{"formula": "LiBiGe2O6", "sg": "P4/mmm", "case": "at 3 GPa", "xc": "PET-OMat-S (machine-learned potential)", "V/N [A^3/atom]": 10.7}
{"formula": "CdI2-type manganese diiodide", "xc": "LDA+U", "remark": "not the ground state", "V/N [A^3/atom]": 31.7}
{"formula": "germanium", "case": "at 8 GPa", "xc": "rSCAN", "V/N [A^3/atom]": 20.9, "lab value": "Ge (Fd-3m) at ambient pressure: volume 22.63 Å³/atom (diffraction)"}
{"formula": "orthorhombic Li2YTe2F", "sg": "No. 65", "xc": "PET-MAD-S 1.6 (machine-learned potential)", "V/N [A^3/atom]": 26.8}
{"formula": "monoclinic TaSi5C5Sn", "sg": "No. 8", "xc": "PBE", "V/N [A^3/atom]": 13.1}
{"formula": "orthorhombic zirconium ruthenium phosphide", "sg": "No. 62", "case": "uniaxially strained by -1% along [001]", "xc": "PBEsol", "V/N [A^3/atom]": 14.9}
{"formula": "AgMgAuSn", "sg": "F-43m", "case": "at 1.5 GPa", "xc": "r2SCAN", "V/N [A^3/atom]": 18.9}
{"formula": "monoclinic silicon dioxide", "sg": "No. 5", "case": "(001) plane strained biaxially by -1.5%", "xc": "PBE", "V/N [A^3/atom]": 17.2, "lab value": "unstrained SiO2 (P3121): volume 12.58 Å³/atom (diffraction)"}
{"formula": "hexagonal TbFeAl2B3", "sg": "No. 186", "xc": "PBE", "V/N [A^3/atom]": 14.1}
{"formula": "monoclinic AlBN2", "sg": "No. 8", "case": "(001) plane strained biaxially by -0.5%", "xc": "PBE", "V/N [A^3/atom]": 8.8}
{"formula": "trigonal InAl2Sb3", "sg": "No. 156", "xc": "PBEsol", "V/N [A^3/atom]": 30.7}
{"formula": "tetragonal Cs2SiBrI5", "sg": "No. 107", "xc": "PET-OMAD-S (machine-learned potential)", "V/N [A^3/atom]": 39.0}